1. hexagonal GST147, +1% biaxial strain in the (0001) plane: rev-vdW-DF2 (remark: doubtful: the gap is so narrow that the bands may be crossed or inverted) theoretical min. direct gap 0.069 eV
2. rhombohedral ordered Ge1.5Si1.5N4 (R-3m), +1.5% biaxial strain in the (0001) plane: RPBE theoretical min. direct gap 2.604 eV
3. tetragonal ordered Ta1.5Nb0.5O5 (P4mm): HSE06@PBE theoretical min. direct gap 3.184 eV
4. VReS4, 2D sheet, -2% biaxial strain in its plane: hybrid DFT (HSE06) theoretical min. direct gap 2.085 eV
5. CdZnPt2F12 (P-1): PBEsol0 theoretical min. direct gap 4.886 eV
6. monoclinic ordered Mg0.5Cd0.5Te (Cm): HSE06@PBE theoretical min. direct gap 2.069 eV
7. TlPbCl2Br (Pmma), at 3 GPa: DFT (LDA) theoretical min. direct gap 1.290 eV
8. hexagonal trisodium antimonide (P6_3/mmc), -1.2% biaxial strain in the (11-20) plane: DFT (LDA) theoretical min. direct gap 0.410 eV; vs measured: Na3Sb (hexagonal, P63/mmc): band gap = 1.1 eV (n-type photocathode)
9. orthorhombic ordered Ge0.5Si0.5O2 (Cmmm): DFT (r2SCAN) theoretical min. direct gap 3.979 eV
10. orthorhombic hafnium(IV) oxide (Pca2_1): SCAN theoretical min. direct gap 5.134 eV; vs measured: HfO2 (phase not stated): smallest direct gap = 5.9 eV
11. ordered In0.5Ga0.5S0.5Se0.5, 2D sheet, +0.5% biaxial strain in its plane: PBE0@PBE theoretical min. direct gap 3.181 eV
12. wurtzite ZnO (P63mc): PBE0@PBE theoretical min. direct gap 3.261 eV; vs measured: band gap = 3.37 eV (300 K)
13. Zn4GeSiO8 (I-4), -1% uniaxial strain along [110]: DFT-PBE theoretical min. direct gap 2.341 eV
14. rhombohedral ordered Ga0.75Al0.25P0.75As0.25 (R3m), -1.5% biaxial strain in the (11-20) plane: DFT-PBEsol theoretical min. direct gap 1.287 eV
15. orthorhombic titanium orthosilicate (Cmmm), +1.5% biaxial strain in the (001) plane: GLLB-SC theoretical min. direct gap 2.989 eV
16. luzonite-type In0.25Ga0.75As: mBJ theoretical min. direct gap 0.842 eV; vs measured: In0.25Ga0.75As (alloy, F-43m): band gap = 1.18 eV (film, strained on GaAs, optical measurement)
17. marcasite-type ruthenium diantimonide, +2.4% biaxial strain in the (001) plane, other dimensions held: DFT-PBE (remark: doubtful: the gap is so narrow that the bands may be crossed or inverted) theoretical min. direct gap 0.481 eV; vs measured: unstrained RuSb2 (orthorhombic marcasite-type, Pnnm): smallest direct gap = 0.79 eV (single crystal, along c, infrared reflectivity)
18. rhombohedral potassium trithioantimonate(III) (R3c): HSE06@PBE theoretical min. direct gap 3.496 eV
19. cubic lead hafnium oxide (Pm-3m), started as Pm-3m: DFT (LDA) theoretical min. direct gap 2.357 eV; vs measured: PbHfO3 (perovskite, Pbam): band gap = 3.4 eV (optical measurement)
20. orthorhombic Ba2TiSnO6 (Pmm2), +2.4% biaxial strain in the (100) plane: HSE03 theoretical min. direct gap 3.013 eV
21. rutile-type zinc(II) fluoride, +1.6% uniaxial strain along [100]: GW (G0W0 from PBE) theoretical min. direct gap 6.877 eV; vs measured: unstrained ZnF2 (P42/mnm): band gap = 7.0 eV
22. orthorhombic AgSe2NbO7 (Cmcm): B3LYP theoretical min. direct gap 3.121 eV; vs measured: band gap = 3.12 eV (powder, 295 K, diffuse reflectance)
23. cubic rubidium trifluorocadmate (Pm-3m), on the lattice of CsCdF3: PBEsol0 theoretical min. direct gap 7.101 eV
24. trigonal ordered CdS0.5Se0.5 (P3m1): rSCAN theoretical min. direct gap 1.066 eV